{"formula": "HgCN2", "sg": "P21/c, no. 14", "case": "Cd_{Hg} defect, 1 in every 8 substituted", "xc": "DD-PBE0+SOC", "calculated largest energy gap near the Fermi level [eV]": 3.541, "calculated E_LUMO − E_HOMO [eV]": 3.541}
{"formula": "Ba2ScAuO6", "sg": "Fm-3m", "case": "S substituting for O, 1 in 24", "xc": "DFT-HSE06", "calculated largest energy gap near the Fermi level [eV]": 2.081, "calculated E_LUMO − E_HOMO [eV]": 2.081}
{"formula": "CdIn2O4", "sg": "I41/amd, no. 141", "case": "As_{Cd} defect, 1 in every 4 substituted", "xc": "DFT-r2SCAN", "calculated largest energy gap near the Fermi level [eV]": 1.051, "calculated E_LUMO − E_HOMO [eV]": 0.000}
{"formula": "Mg3MoO6", "sg": "R-3, no. 148", "case": "Ta_{Mo} defect (site 1 of 2), 1 in every 4 substituted", "xc": "DFT-HSE06", "calculated largest energy gap near the Fermi level [eV]": 3.530, "calculated E_LUMO − E_HOMO [eV]": 0.000, "total magnetic moment per cell [μ_B]": 1, "highest spin magnetic moment among all atomic sites [μ_B]": 0.102}
{"formula": "CaTiF5", "sg": "C2/c", "case": "S substituting for F (site 1 of 3), 1 in 20", "xc": "r²SCAN+rVV10", "calculated largest energy gap near the Fermi level [eV]": 2.232, "calculated E_LUMO − E_HOMO [eV]": 0.385}
{"formula": "Ga2PAs", "sg": "Pmc21, no. 26", "case": "Al_{Ga} defect (site 4 of 4), x_Al = 12.5%", "xc": "DFT-HSE06", "calculated largest energy gap near the Fermi level [eV]": 1.963, "calculated E_LUMO − E_HOMO [eV]": 1.963, "experiment": "undoped Ga2PAs (alloy, F-43m): band gap = 2.0 eV (300 K)"}
{"formula": "Pb5S2SeTe2", "sg": "C2", "xc": "SOGGA11", "calculated largest energy gap near the Fermi level [eV]": 0.249, "calculated E_LUMO − E_HOMO [eV]": 0.249}
{"formula": "MoPO4", "sg": "Cmcm, no. 63", "case": "vanadium-for-Mo substitution, 1 in every 8 substituted", "xc": "DFT-HSE06", "remark": "not the ground state; doubtful", "calculated largest energy gap near the Fermi level [eV]": 1.887}
{"formula": "SrPb2O2Cl2", "sg": "C2/m, no. 12", "case": "neutral Pb_{Sr} defect, 28-atom supercell", "xc": "M06-SX", "calculated largest energy gap near the Fermi level [eV]": 3.345, "calculated E_LUMO − E_HOMO [eV]": 3.345}
{"formula": "Ag2ZnGeTe4", "sg": "I-4, no. 82", "xc": "DFT-HSE06", "remark": "doubtful", "calculated largest energy gap near the Fermi level [eV]": 0.915}
{"formula": "MgHgSe2", "sg": "P1, no. 1", "xc": "r²SCAN+D4", "calculated largest energy gap near the Fermi level [eV]": 1.318, "calculated E_LUMO − E_HOMO [eV]": 1.318}
{"formula": "CdZn5Se3Te3", "sg": "Cm, no. 8", "case": "Li_{Zn} defect (site 3 of 5), 1 in every 15 substituted", "xc": "DFT (LDA)", "calculated largest energy gap near the Fermi level [eV]": 1.006, "calculated E_LUMO − E_HOMO [eV]": 0.000}
{"formula": "W2S3Te", "case": "Nb_{W} defect (next to 5 S and 1 Te) in a sheet, 1 in every 12 substituted", "xc": "DFT-HSE06", "calculated largest energy gap near the Fermi level [eV]": 1.665, "calculated E_LUMO − E_HOMO [eV]": 0.000}
{"formula": "Mo3S2Se4", "case": "neutral Vac_{Se} defect (site 1 of 4) in a sheet, 27-atom supercell", "xc": "DFT-HSE06", "calculated largest energy gap near the Fermi level [eV]": 1.577, "calculated E_LUMO − E_HOMO [eV]": 1.577}
{"formula": "AgNCO", "sg": "Cmcm", "case": "Si substituting for O, 1 in 8", "xc": "HSE06+D3", "calculated largest energy gap near the Fermi level [eV]": 0.941, "calculated E_LUMO − E_HOMO [eV]": 0.939, "total magnetic moment per cell [μ_B]": 2, "highest spin magnetic moment among all atomic sites [μ_B]": 0.361, "experiment": "undoped AgNCO (Cmcm): optical gap = 4.0 eV (optical)"}
{"formula": "Zn8SSe7", "sg": "Cm", "case": "neutral S-on-Se antisite (site 5 of 5), 32-atom cell", "xc": "vdW-DF2", "calculated largest energy gap near the Fermi level [eV]": 1.469, "calculated E_LUMO − E_HOMO [eV]": 1.469}
{"formula": "Bi3Sb9Se10Cl2Te6", "sg": "P1, no. 1", "case": "widely separated impurity pair", "xc": "HSE06+D3(BJ)", "calculated largest energy gap near the Fermi level [eV]": 0.570, "calculated E_LUMO − E_HOMO [eV]": 0.000}
{"formula": "PbSn2Se2Te", "sg": "P21, no. 4", "xc": "DFT-r2SCAN", "calculated largest energy gap near the Fermi level [eV]": 0.970, "calculated E_LUMO − E_HOMO [eV]": 0.970}
{"formula": "Hf2Se3Te", "sg": "Pm, no. 6", "xc": "HSE06+D3(BJ)", "calculated largest energy gap near the Fermi level [eV]": 0.466, "calculated E_LUMO − E_HOMO [eV]": 0.466}
{"formula": "MnGa2S3Te", "sg": "P1", "xc": "PBE0", "calculated largest energy gap near the Fermi level [eV]": 3.318, "calculated E_LUMO − E_HOMO [eV]": 3.318, "highest spin magnetic moment among all atomic sites [μ_B]": 4.489}
{"formula": "CsAlSe2", "sg": "Ama2", "xc": "WC", "calculated largest energy gap near the Fermi level [eV]": 2.738, "calculated E_LUMO − E_HOMO [eV]": 2.738}
{"formula": "Cu2SnS3", "sg": "Cc, no. 9", "xc": "r²SCAN0", "remark": "doubtful", "calculated largest energy gap near the Fermi level [eV]": 1.631, "calculated E_LUMO − E_HOMO [eV]": 1.631}
{"formula": "SrYCuS3", "sg": "Cmcm, no. 63", "case": "neutral Vac_{Cu} defect, 36-atom supercell", "xc": "DFT-PBEsol", "calculated largest energy gap near the Fermi level [eV]": 1.256, "calculated E_LUMO − E_HOMO [eV]": 0.000}
{"formula": "Hf3Zr2S9Se", "sg": "P3m1, no. 156", "case": "neutral Se_{i} defect, 45-atom supercell", "xc": "r²SCAN+D3(BJ)", "calculated largest energy gap near the Fermi level [eV]": 0.509, "calculated E_LUMO − E_HOMO [eV]": 0.509}
{"formula": "Sn3PtS4Se4", "sg": "P1", "case": "neutral Se-on-Sn antisite (site 2 of 3), 24-atom cell", "xc": "HSE06+D3(BJ)", "calculated largest energy gap near the Fermi level [eV]": 1.378, "calculated E_LUMO − E_HOMO [eV]": 1.378}
{"formula": "Ge2SeTe", "sg": "R3m, no. 160", "case": "Br_{Te} defect, 1 in every 7 substituted", "xc": "rMGGAC", "calculated largest energy gap near the Fermi level [eV]": 0.938, "calculated E_LUMO − E_HOMO [eV]": 0.000}
{"formula": "C40 CrSi2", "case": "Cd_{Si} defect, 1 in every 18 substituted", "xc": "DFT-HSE06", "calculated largest energy gap near the Fermi level [eV]": 0.335, "calculated E_LUMO − E_HOMO [eV]": 0.335, "total magnetic moment per cell [μ_B]": 2, "highest spin magnetic moment among all atomic sites [μ_B]": 1.448, "experiment": "undoped CrSi2 (P6222): band gap = 0.3 eV (approximate value)"}
{"formula": "NaBiTi2O6", "sg": "R3, no. 146", "case": "neutral Vac_{Na} defect, 40-atom supercell", "xc": "DFT-PBEsol", "calculated largest energy gap near the Fermi level [eV]": 2.279, "calculated E_LUMO − E_HOMO [eV]": 0.108, "experiment": "undoped Bi0.5Na0.5TiO3 (rhombohedral perovskite, R3c): band gap = 3.07 eV (powder, UV-vis absorption)"}
{"formula": "CaHfSiO5", "sg": "C2/c, no. 15", "case": "Lu_{Ca} defect, x_Lu = 16.7%", "xc": "DFT-HSE06", "calculated largest energy gap near the Fermi level [eV]": 6.468, "calculated E_LUMO − E_HOMO [eV]": 0.000}
{"formula": "CsCd4P3", "sg": "P4/mmm, no. 123", "xc": "DFT-HSE06", "calculated largest energy gap near the Fermi level [eV]": 1.190, "calculated E_LUMO − E_HOMO [eV]": 1.190}
{"formula": "Ga4B4P5TeSb2", "sg": "P1, no. 1", "case": "widely separated impurity pair", "xc": "OFR2", "remark": "doubtful", "calculated largest energy gap near the Fermi level [eV]": 0.621}
{"formula": "CsLiHgSe2", "sg": "C2/m, no. 12", "xc": "DD-PBE0", "calculated largest energy gap near the Fermi level [eV]": 3.420, "calculated E_LUMO − E_HOMO [eV]": 3.420}